## potassium tantalum oxide KTaO3 (space group Pm-3m)
BEEF-vdW results
calculated energy band gap: 2.22 eV
experiment: band gap = 3.5 eV (perovskite, approximate)

## B3NaO5 (space group P21/c)
revPBE results
mean atomic volume: 12.1 Å³ per atom
experiment: volume = 11.12 Å³/atom (diffraction)

## chalcopyrite AgInSe2 (space group I-42d)
PBEsol results
unit-cell parameter a: 6.065 angstrom
lattice constant c: 11.871 angstrom
experiment: a = 6.1, c = 11.68 Å (chalcopyrite)

## HgO4S (space group Pmn21), structure from r2SCAN relaxation
RPA results
atomization energy per atom: 3.28 eV/atom

## cubic Hf3N4 (space group I-43d)
r2SCAN results
elastic stiffness coefficient c33: 424 GPa
elastic stiffness coefficient c44: 115 GPa
elastic stiffness coefficient c66: 115 GPa

## GdC2 (space group I4/mmm)
LAK results
site-resolved spin magnetic moment of Gd: 6.98 μB

## marcasite FeTe2 (space group Pnnm)
rVV10 results
mean atomic volume: 22.2 Å³ per atom
experiment: volume = 21.44 Å³/atom (diffraction)

## silver molybdenum oxide Ag6Mo10O33 (space group P-1)
LDA results
remark: it relaxed far from the starting structure; of the electrons alone, at long wavelengths
index of refraction (n): 2.50
optical anisotropy Δn: 0.448

## barium yttrium gallium telluride Ba2YGaTe5 (space group Cmc21)
r2SCAN results
unit-cell parameter a: 4.493 angstrom
b lattice parameter: 20.487 angstrom
lattice constant c: 14.293 angstrom
experiment: a = 4.441, b = 20.035, c = 14.053 Å (153 K, diffraction, on the paper's own axes)

## cubic perovskite F3KNi
HSE06 results
calculated direct band gap: 6.19 eV
experiment: band gap = 6.2 eV (cubic perovskite, approximate value)

## double perovskite Ba2NiO6W
HSE06+D3 results
Debye temperature θ_D: 461 K

## chalcopyrite CuGaS2 (space group I-42d)
OFR2 results
K_0: 86 GPa
experiment: bulk modulus = 96 GPa (gallite, isothermal, static compression)